DFT results

InGaPBi [Pmm2] by PET-OMat-S (machine-learned potential) => formation energy -0.05 eV/atom
Mg3B2Se6 [Pnnm] by PBE+D3 (remark: doubtful: it includes the strain energy of another functional's geometry) => formation energy -0.75 eV/atom
PtCdSb3 [I4mm] by rVV10 => formation energy 0.08 eV/atom
Mo2SSeTe2 [P3m1, no. 156] by rev-vdW-DF2 => formation energy -0.51 eV/atom
Ca2O4Ru [Cmce, no. 64] by DFT (PBE) (remark: doubtful: it includes the strain energy of another functional's geometry) => formation energy -2.08 eV/atom
Mg3Bi [Pm-3m] by DFT (PBEsol) => formation energy -0.14 eV/atom
HfO6Ti2 [C2, no. 5] by DFT (r2SCAN) (remark: doubtful: it includes the strain energy of another functional's geometry) => formation energy -3.32 eV/atom
O2Si [I-4, no. 82] by r²SCAN+D3(BJ) (remark: doubtful: it includes the strain energy of another functional's geometry) => formation energy -3.05 eV/atom; vs expt.: O2Si (alpha, P3121): formation enthalpy -910.94 kJ/mol (298 K)
CoFeMn2Ni12 [Pmmm, no. 47] by DFT (PBEsol) => formation energy -0.06 eV/atom
C4CoEu [Pbam, no. 55] by PBE+U => formation energy 0.67 eV/atom
MgSb2Zr [R-3m, no. 166] by DFT (PBEsol) => formation energy -0.43 eV/atom
CGe2Si2Sn [P3m1, no. 156] by rev-vdW-DF2 => formation energy 0.29 eV/atom
C2Ge3S2 [P3, no. 143] by DFT (r2SCAN) => formation energy 0.39 eV/atom
ordered PbSi0.5Ge1.5 [Cm, no. 8] by revPBE (remark: doubtful: it includes the strain energy of another functional's geometry) => formation energy 0.21 eV/atom
rhombohedral KNbO3 [R3m] by RPBE => formation energy -2.39 eV/atom; vs expt.: KNbO3 (orthorhombic perovskite, Amm2): formation enthalpy -1336 kJ/mol, or -2.769 eV/atom (powder, 298 K, oxide melt solution calorimetry with thermochemical cycle)
GaS2Tl [P3m1, no. 156] by PBE+D3(BJ) => formation energy -0.40 eV/atom